Simulation summary

In5PAs2Sb2 (C2/m) by r2SCAN → mean atomic volume 24.7 A^3/atom
monoclinic Ag₂CO₃, +1.5% biaxial strain in the (010) plane by HSE06 → mean atomic volume 14.0 A^3/atom [experiment: unstrained Ag2CO3 (P21/m): volume 12.57 Å³/atom (diffraction)]
Al₃Ga₂P₃Se₃ (Pmm2) by r2SCAN → heat of formation -0.77 eV atom⁻¹
Al₇P₂As₃Sb₂ (R3m), -1.5% biaxial strain in the (10-10) plane by r2SCAN+D3(BJ) → calculated direct band gap 0.880 eV
Sr₃CdS₄ (Pm-3m) by HSE06 → calculated band gap 0.75 eV
Nb2Pd3 (Immm), -3% uniaxial strain along [010] by OFR2 → average DOS within approximately ±0.2 eV of the Fermi level 0.726 states/eV per atom
TiO2-II (Pbcn) by PBEsol → static dielectric constant 67.6 [experiment: TiO2 (tetragonal): static permittivity 100 (at 1 MHz)]
Nb₃Fe (C2/m) by r2SCAN (remark: doubtful) → highest phonon frequency at q = 0 for the cell used in the calculation 245.1 1/cm
CsRbPdH₄ (Pmmm) by PBEsol → heat of formation -0.29 eV atom⁻¹
ordered YP₀.₇₅Sb₀.₂₅ (Cmmm) by HSE06 → calculated band gap 0.00 eV
Mn2FeGe (F-43m) by PBEsol (remark: doubtful) → θD from the mean sound velocity 549.8 K
ordered Ge₀.₅Si₂.₅C (Pmm2), +3.6% uniaxial strain along [100], other dimensions held by r2SCAN (remark: without LO-TO splitting) → highest optical phonon frequency at Γ 646 1/cm